formula  symmetry  system  observed  method  remark  result
Ta<sub>2</sub>MoRh<sub>9</sub>  P4/mmm  -  -  BEEF-vdW  -  density of states within about 0.4 eV of the Fermi level 0.667 states/eV per atom
Zn<sub>2</sub>In<sub>3</sub>  P4/mbm  -  -  r2SCAN meta-GGA  -  lattice constant a 7.155 Å; lattice constant c 4.262 Å; density 7.233 g/cm³; mean distance to the nearest neighbour 2.750 Å; shortest distance between two atoms 2.517 Å
Cl$_8$K$_3$Rb  P1  -  -  PET-MAD-S 1.6 (machine-learned potential)  -  shear modulus (Hill average) 5.83 GPa; Young's modulus (Hill average) 15.23 GPa; highest zone-centre vibration of the computed cell 396.2 cm⁻¹; energy of mixing from KCl2 and RbCl2 in the C2/m structure 3.100 meV/atom; Poisson's ratio (Hill average) 0.307; longitudinal speed of sound in a polycrystal 3.204 km/s
Y<sub>3</sub>Pt<sub>2</sub>Ni  P4/mmm  (110) facet, 12.1-Å-thick slab  -  SG4  -  work function 3.17 eV
BaCuBi  P-6m2  (11-20) facet, 11.6-Å-thick slab  -  DFT-LDA  -  work function 3.49 eV
CaSnS<sub>2</sub>  P4/nmm  (100) facet, 8.1-Å-thick slab  -  HSE06 hybrid DFT  -  ionization energy 5.01 eV
Hf<sub>3</sub>CoGe<sub>2</sub>  Pnma  (100) facet, 10.5-Å-thick slab  -  PET-OMat-S (machine-learned potential)  -  surface energy 1.57 J/m2
Li2CdGeS4  Pmn21  (110) surface, 10.2 Å film  -  HSE06 hybrid DFT  -  ionization energy 6.56 eV
ordered SnCd₃Te₀.₅S₀.₅Se₃  Amm2, No. 38  -  -  r2SCAN meta-GGA  -  volume 24.3 Å³/atom
BaMn<sub>2</sub>Bi<sub>2</sub>  I4/mmm  -  -  r2SCAN meta-GGA  not the ground state; doubtful: it relaxed to a cell whose proportions differ from the given one's by over 8%  calculated band gap 0.00 eV
MoRh2Co  Amm2  -  -  MACE-MPA-0 (machine-learned potential)  -  volume 13.6 Å³/atom
PrTiGe  P4/nmm  -  -  DFT (PBEsol)  -  net magnetic moment 0.75 μB/atom
LiAg<sub>3</sub>ZrSe<sub>4</sub>  P-43m  -  -  WC  -  calculated band gap 1.17 eV
SrCa<sub>2</sub>LaIr  P4/mmm  neutral Ca<sub>Sr</sub> defect, 30-atom supercell  -  MS0  -  density of states within about 0.4 eV of the Fermi level 0.692 states/eV per atom
9R-BaGeO3  R-3m  -  -  SCAN+rVV10  -  hole mass (harmonic mean over directions) 1.816 m_e
Mg<sub>6</sub>STe<sub>3</sub>Se<sub>2</sub>  C2/m  -  -  r2SCAN meta-GGA  -  bulk modulus 57 GPa
PdZn<sub>3</sub>  I4/mmm  (100) facet, 9.4-Å-thick slab  -  DFT (PBEsol)  -  work function 4.46 eV
Ba2CuF6  Cmce  -  volume 15.09 Å³/atom (diffraction)  HSE06 hybrid DFT  -  volume 15.5 Å³/atom
BaCdOPo  P6<sub>3</sub>mc  (11-20) facet, 4.5-Å-thick slab  -  r2SCAN+D4  -  ionization energy 4.73 eV
WAlO<sub>4</sub>  C2/m  Ge<sub>Al</sub> defect, site fraction 1/6  -  r2SCAN meta-GGA  doubtful: two programs disagree under PBEsol  calculated widest gap near the Fermi level 0.957 eV
CrMoAs2  Pmc21  -  -  SCAN+rVV10  -  density of states within about 0.2 eV of the Fermi level 0.680 states/eV per atom
MgHfAs<sub>2</sub>  R3m  Bi<sub>As</sub> defect (site 1 of 2), site fraction 1/32  -  MS1  -  density of states within about 0.4 eV of the Fermi level 0.236 states/eV per atom
SrLa2Cu6  P6/mmm  (10-10) surface, 12.8 Å film  -  BEEF-vdW  doubtful: it includes the strain energy of another functional's geometry  surface energy 1.06 J/m2
Cr2RhN  P-6m2  neutral Cr vacancy, 36-atom cell  -  r2SCAN meta-GGA  -  density of states within about 0.4 eV of the Fermi level 0.923 states/eV per atom
Ti<sub>2</sub>NbB<sub>4</sub>  Immm  neutral V<sub>Ti</sub> defect, 35-atom supercell  -  N12  -  density of states within about 0.4 eV of the Fermi level 0.393 states/eV per atom
PuS  Fm-3m  Se substituting for S, 1 in 16  -  DFT (PBEsol)  -  substitution energy 0.73 eV
Sc<sub>3</sub>Ru<sub>2</sub>Pt  P-3m1  neutral V<sub>Pt</sub> defect, 36-atom supercell  -  DFT-LDA  -  density of states within about 0.4 eV of the Fermi level 0.525 states/eV per atom
Ga3AlPSb3  P3m1  (11-20) surface, 4.2 Å film  -  HISS+SOC  doubtful: this k-mesh is coarse for a metal  ionization energy 5.77 eV
La<sub>2</sub>Pt<sub>3</sub>HgSn<sub>4</sub>  P-4m2  -  -  DFT (PBEsol)  -  density of states within about 0.4 eV of the Fermi level 0.395 states/eV per atom
Ge10SiC  Cm  neutral Ge interstitial, 36-atom cell  -  MS1  doubtful: the average over energy may be far from the value at the Fermi level itself, and can even change the other way  density of states within about 0.4 eV of the Fermi level 0.053 states/eV per atom
Sc<sub>2</sub>InAlN<sub>4</sub>  Pmm2  C<sub>N</sub> defect (site 1 of 8), 12.5% C substitution  -  HSE06 hybrid DFT  -  calculated widest gap near the Fermi level 0.653 eV; calculated gap between filled and empty levels 0.000 eV
Ca<sub>4</sub>Bi<sub>4</sub>O<sub>8</sub>I<sub>3</sub>Br  Cm  -  -  MACE-MPA-0+D3(BJ) (machine-learned potential)  -  shear modulus (Hill average) 21.10 GPa; Young's modulus (Hill average) 56.06 GPa; highest zone-centre vibration of the computed cell 552.3 cm⁻¹; energy of mixing from CaBiO2I and CaBiO2Br in the Cmcm structure 3.985 meV/atom; Poisson's ratio (Hill average) 0.329; longitudinal speed of sound in a polycrystal 3.629 km/s